Simulation summary

Ga6AlSb7 in P1, Si substitutional on Ga (site 5 of 6), 1 of 12 replaced; LDA (remark: doubtful: it includes the strain energy of another functional's geometry); substitutional energy 1.1 eV
ordered Zr0.5Ti0.5O2(001) surface in C2/m, slab thickness = 21.7 Å; HSE06; calculated lowest direct band-gap energy E_dir 4.313 eV [measured: bulk Zr0.5Ti0.5O2 (alloy, Pbcn): band gap = 3.65 eV (diffuse reflectance at room temperature)]
Li2TiN2 in P-3m1, neutral interstitial O, 45-atom cell, chemical potentials of the pure elements; optB88-vdW (remark: doubtful: it includes the strain energy of another functional's geometry); E_form 1.0 eV
GdPdAl, slab model of the (10-10) surface, approx. thickness 12 Å, Sc instead of the outermost Gd; PBEsol; average DOS within approximately ±0.2 eV of the Fermi level 0.750 states/eV per atom; spin polarization near the Fermi level 3.50 %; largest local magnetic moment (spin contribution) 6.996 μ_B
Zr5Sn3N in P63/mcm, neutral Zr monovacancy (8-fold site), 36-atom cell, chemical potentials of the pure elements; PBEsol; E_form 2.0 eV
Ba2Ag3In6 in P-62m, (10-10) surface, 7.4 Å film; PET-OMAD-S (machine-learned potential); surface energy per unit area 0.6 J/m^2
Mg2Zn3S4Se in Cm; HISS+SOC; calculated lowest direct band-gap energy E_dir 3.682 eV; m_h* (harmonic average over directions) 0.509 m₀
Ti2As in P31m, Ta substitutional on Ti (11-fold site), 1 of 18 replaced; OFR2; average DOS within approximately ±0.4 eV of the Fermi level 0.875 states/eV per atom
MnPt8 in I4/mmm, Co substitutional on Pt (next to 1 Mn and 11 Pt), 1 of 24 replaced; PBEsol (remark: doubtful); total spin magnetic moment of the cell 14.99 μ_B
BaSrBiF2 in I4mm; PBEsol (remark: without LO-TO splitting); highest phonon wavenumber at q = 0 (without LO–TO splitting) 281 cm-1
BaCaLa in P4/nmm; PET-OMat-S (machine-learned potential) (remark: without LO-TO splitting); highest phonon wavenumber at q = 0 (without LO–TO splitting) 136 cm-1
titanium diselenide (TiSe2) in R-3m; r2SCAN (remark: doubtful: it includes the strain energy of another functional's geometry); heat of formation -1.3 eV per atom
Ta2AlO6 in P42/mnm, (100) surface, 9.3 Å film; LDA; calculated bandgap 0.6 eV
BaIr2Sn2(100) surface in I4/mmm, slab thickness = 8.9 Å; r2SCAN; vacuum work function 3.7 eV
Na2BiSbO4 in C2, Cl substitutional on O (3-fold site), 1 of 16 replaced; r2SCAN; calculated largest energy gap near the Fermi level 1.582 eV; calculated E_gap (HOMO-LUMO) 0.000 eV
Ru2Co3, slab model of the (100) surface, thickness ≈ 11 Å, indexed as {211} in the underlying cubic cell, Cu substituted for the outermost Ru; r2SCAN; average DOS within approximately ±0.2 eV of the Fermi level 1.013 states/eV per atom; spin polarization near the Fermi level -25.46 %; largest local magnetic moment (spin contribution) 1.964 μ_B